{"formula": "Cd3SSe2", "sg": "I4/mmm", "xc": "PET-OMat-S (machine-learned potential)", "volume per atom [Å³ per atom]": 22.8}
{"formula": "ordered Ta0.25Nb0.75C", "sg": "P-6m2", "xc": "DFT-PBEsol", "volume per atom [Å³ per atom]": 12.9}
{"formula": "WMo3N4", "sg": "P63mc", "case": "-2% biaxial strain in the (0001) plane", "xc": "DFT-r2SCAN", "volume per atom [Å³ per atom]": 9.8}
{"formula": "AlB3N2As2", "sg": "Pmm2", "case": "pressurized to 2 GPa", "xc": "DFT (LDA)", "volume per atom [Å³ per atom]": 12.5}
{"formula": "CdZnO2", "sg": "P-4m2", "case": "-1.5% uniaxial strain along [100]", "xc": "CHGNet 0.3.0 (machine-learned potential)", "volume per atom [Å³ per atom]": 14.5}
{"formula": "ordered Ba0.5Ca0.5SnO3", "sg": "Fm-3m", "xc": "MACE-MPA-0 (machine-learned potential)", "volume per atom [Å³ per atom]": 14.1}
{"formula": "WTa3O8", "sg": "Cmmm", "case": "+1% biaxial strain in the (001) plane", "xc": "DFT-PBE", "volume per atom [Å³ per atom]": 12.0}
{"formula": "ordered AgIn0.5Ga0.5S2", "sg": "I-4", "case": "pressurized to 4 GPa", "xc": "DFT-PBE", "volume per atom [Å³ per atom]": 22.3}
{"formula": "TaAlS4", "sg": "I41md", "xc": "DFT-r2SCAN", "volume per atom [Å³ per atom]": 19.8}
{"formula": "ordered Ga0.5Al0.5As0.5Sb0.5", "sg": "P3m1", "case": "-0.5% [1-100] uniaxial strain", "xc": "SevenNet-0+D3(BJ) (machine-learned potential)", "volume per atom [Å³ per atom]": 25.6}
{"formula": "Sn2Cu3Ni3", "sg": "Amm2", "xc": "vdW-DF-cx", "volume per atom [Å³ per atom]": 13.2}
{"formula": "MoO2Se", "sg": "P4/mmm", "case": "pressurized to 15 GPa", "xc": "DFT-PBE", "volume per atom [Å³ per atom]": 16.7}
{"formula": "GeSi2O6", "sg": "C222", "xc": "DFT-r2SCAN", "volume per atom [Å³ per atom]": 14.5}
{"formula": "ordered In0.75Ga0.25N", "sg": "P3m1", "case": "-1.6% [0001] uniaxial strain", "xc": "GFN1-xTB (tight binding)", "volume per atom [Å³ per atom]": 16.0}
{"formula": "MoSSe", "sg": "P3m1", "case": "ε_biax = +1% in the (0001) plane", "xc": "PET-OMat-S+D3(BJ) (machine-learned potential)", "volume per atom [Å³ per atom]": 18.8}
{"formula": "Ca2Cd2AlAs", "sg": "P-6", "case": "-0.5% biaxial strain in the (0001) plane", "xc": "PET-OMat-S (machine-learned potential)", "volume per atom [Å³ per atom]": 24.2}
{"formula": "cubic LAO", "sg": "Pm-3m", "xc": "r2SCAN+rVV10", "volume per atom [Å³ per atom]": 10.8, "experiment": "volume 11.08 Å³/atom (diffraction)"}
{"formula": "InGaPSb", "sg": "P3m1", "case": "-0.5% biaxial strain in the (0001) plane", "xc": "DFT-PBEsol", "volume per atom [Å³ per atom]": 26.7}
{"formula": "cobalt disilicide", "sg": "I4/mmm", "xc": "MACE-MPA-0 (machine-learned potential)", "volume per atom [Å³ per atom]": 11.6, "experiment": "CoSi2 (Fm-3m): volume 12.87 Å³/atom (diffraction)"}
{"formula": "Cs2SiCl2F4", "sg": "I4/mmm", "case": "ε_biax = -1% in the (110) plane", "xc": "DFT-r2SCAN", "volume per atom [Å³ per atom]": 22.2}
{"formula": "AlCuAsCl", "sg": "R3m", "case": "ε_biax = -2.4% in the (0001) plane", "xc": "PBEsol+U", "volume per atom [Å³ per atom]": 20.6}
{"formula": "TaTi", "sg": "Cmmm", "case": "-1.2% [100] uniaxial strain", "xc": "CHGNet 0.3.0 (machine-learned potential)", "volume per atom [Å³ per atom]": 17.6}
{"formula": "orthorhombic tridymite (silica)", "sg": "C2221", "case": "ε_biax = +0.75% in the (001) plane", "xc": "MACE-MPA-0 (machine-learned potential)", "volume per atom [Å³ per atom]": 16.0, "experiment": "unstrained SiO2 (C2221): volume 15.08 Å³/atom (diffraction)"}
{"formula": "Sc5In2N7", "sg": "Immm", "case": "Immm order with 48% unlike pairs", "xc": "DFT-PBEsol", "volume per atom [Å³ per atom]": 11.6}